formula & space group & case & functional & remark & result & lab value \\
\hline
ZnRuZrHf & I4/mmm & cell parameters taken from HfNbRuZn & HSE & - & theoretical band gap 0.00 eV & - \\
Cu2GeS3 & P31m & - & r²SCAN & - & density 4.428 g/cm³; mean distance to the nearest neighbour 2.234 Å; lattice constant a 6.455 Å; lattice constant c 6.150 Å; mean distance from the S site to its 4 nearest neighbours 2.294 Å & Cu2GeS3 (tetragonal): density 4.45 g/cm³ \\
3R-MoSe2 & - & - & M11 & - & theoretical band gap 5.54 eV & MoSe2 (3-layer polytype, R3m): optical gap 1.51 eV (nanostructure, 2 layers, photoluminescence) \\
SnYLa2 & P4/mmm & - & HSE & - & elastic Debye temperature 220.1 K & - \\
Cu3RbTeSe & P3m1 & - & DFT-LDA & - & energy of formation -0.25 eV per atom & - \\
Pt2YLa & Amm2 & under biaxial strain of +1.6% in the (001) plane & MACE-MPA-0 (machine-learned potential) & without LO-TO splitting & top optical phonon 133 cm⁻¹ & - \\
half-Heusler PtHfGe & - & uniaxial strain ε = +2.4% along [001] & optB88-vdW & without LO-TO splitting & top optical phonon 181 cm⁻¹ & - \\
PtNi5 & P-6m2 & +1.5% biaxial strain in the (0001) plane & GGA-PBEsol & - & density of states within about 0.2 eV of the Fermi level 1.984 states/eV per atom; spin polarisation near the Fermi level -81.30 %; largest spin moment on one atom 0.741 μB; mean in-plane stress, positive in tension 5.610 GPa & - \\